At the DFT (r2SCAN) level, Sr2O5I in C2 (remark: without LO-TO splitting) shows a top optical phonon of 688 cm⁻¹.
According to DFT (PBEsol), Zr4CP3 in Pm-3m has an energy of formation of -1.14 eV per atom.
At the PET-MAD-S 1.6 (machine-learned potential) level, Nb7MoC4 in P3m1 shows a bulk modulus of 209 GPa.
At the optB88-vdW level, ordered Al0.8Ga0.2N in Immm (remark: doubtful: it includes the strain energy of another functional's geometry) shows an energy of formation of -1.22 eV per atom.
At the hybrid DFT (HSE06) level, HfTaAl2 in P4/mmm shows a computed band gap of 0.00 eV.
According to hybrid DFT (HSE06), Mg2GeSiSb4 in I-4 has a computed smallest direct gap of 1.256 eV.
At the PET-MAD-S 1.6 (machine-learned potential) level, magnesium monosulfide in F-43m shows a volume of 22.7 Å³ per atom. Measurements on MgS (Fm-3m) find a volume of 17.61 Å³/atom (diffraction).
At the BEEF-vdW level, Si3Se4 in C2/m shows a computed band gap of 0.00 eV.
At the DFT (PBEsol) level, RuCoAl in Cmcm (+0.8% biaxial strain in the (001) plane) (remark: without LO-TO splitting) shows a top optical phonon of 417 cm⁻¹.
At the DFT (PBEsol) level, ZrMo2O8 in C2/c shows a static permittivity of 13.8.
At the GW (G0W0@PBEsol) level, wurtzite cadmium(II) selenide (+1% uniaxial strain along [1-100]) shows a computed smallest direct gap of 1.193 eV. Experiment gives unstrained CdSe (α, P63mc) a band gap of 1.74 eV (298 K).
At the WC level, MgLaNS in R3m (remark: doubtful: it includes the strain energy of another functional's geometry) shows an energy of formation of -1.58 eV per atom.
According to WC, Mg2AuAg in I-4m2 (remark: doubtful: it includes the strain energy of another functional's geometry) has an energy relative to the Fm-3m structure of 45.73 meV/atom.
According to r²SCAN+D3(BJ), IBrCl2 in P-1 (at 4 GPa) has a volume of 26.4 Å³ per atom.
According to SevenNet-0 (machine-learned potential), MnFe2S4 in C2/m has a bulk modulus of 245 GPa.
At the HSE06+D3(BJ) level, BeZnS2 in P-4m2 (at 1.5 GPa) shows a computed band gap of 4.03 eV.
According to MGGAC, SrCoS2O8 in C2/m (on the lattice of BaCoS2O8) has a net moment of 0.25 μB per atom.
According to DFT (PBEsol), V6WGe in Pm-3 has a Poisson's ratio (Hill average) of 0.323, a longitudinal speed of sound in a polycrystal of 6.057 km/s, a transverse speed of sound in a polycrystal of 3.098 km/s and an elastic Debye temperature of 434.6 K.
According to DFT (PBEsol), GaAl2PAs2 in P3m1 (at 2 GPa) has a lowest optical phonon at the zone centre (negative if imaginary) of 57.35 cm⁻¹, a mean lattice thermal conductivity at 300 K of 30.45 W/(m K), a lattice thermal conductivity across the c axis at 300 K of 34.23 W/(m K), a lattice thermal conductivity along the c axis at 300 K of 22.89 W/(m K) and a mean lattice thermal conductivity at 300 K with a single isotope of each element of 30.75 W/(m K).
At the r²SCAN+SOC level, Zn4SeS2Te in Cm (remark: doubtful: it includes the strain energy of another functional's geometry) shows an energy of mixing from Zn4S3Te and Zn4Se3Te in the Cm structure of 8.286 meV/atom.
According to hybrid DFT (HSE06), SnZrBr6 in R-3 has an energy of formation of -1.31 eV per atom.
According to DFT (PBEsol), Cs2PbCl2I2 in I4/mmm has a computed band gap of 2.26 eV. In experiments on Cs2PbCl2I2 (I4/mmm), the optical gap is 3.01 eV (diffuse reflectance).
According to DFT (r2SCAN), ZrWAg in P4/nmm (remark: doubtful) has a resistivity from phonons at 300 K (in the basal plane) of 21.93 μΩ cm, a resistivity from phonons at 300 K (along c) of 31.87 μΩ cm, an electron-phonon coupling constant λ of 0.409 and an electrons' mean free path at 300 K of 6.896 nm.
According to hybrid DFT (HSE06), Pb6SnTe7 in R-3m has a lattice constant a of 4.591 Å, a lattice constant c of 78.79 Å, a density of 7.810 g/cm³ and a mean distance to the nearest neighbour of 3.242 Å.
At the HSE12 level, Mg2VO3 in C2/m shows a computed band gap of 3.47 eV.
At the r²SCAN+SOC level, LaMoN3 in Pmc2_1 shows a mean electron mass of 0.87 electron masses.
At the hybrid DFT (HSE06) level, Sc4As3S in Cmmm (+2% biaxial strain in the (001) plane, other dimensions held) shows a lowest optical phonon at the zone centre (negative if imaginary) of 109.9 cm⁻¹.
At the GW (G0W0@r²SCAN) level, Mg2Zn3S4Te in R3m (-0.75% biaxial strain in the (0001) plane) shows a computed band gap of 1.65 eV.
At the PET-OMat-S (machine-learned potential) level, AgCoB in P4/nmm shows a bulk modulus of 142 GPa.
At the DFT (r2SCAN) level, TiSn3S4Se4 in P3m1 (remark: doubtful) shows a hole mass (harmonic mean over directions) of 0.534 m_e.
According to DFT (PBEsol), Zr3RhAl3Ge2 in P-62m has a bulk modulus of 139 GPa.
According to MS-PBEl, CdMgSSe in R3m has a computed band gap of 1.62 eV.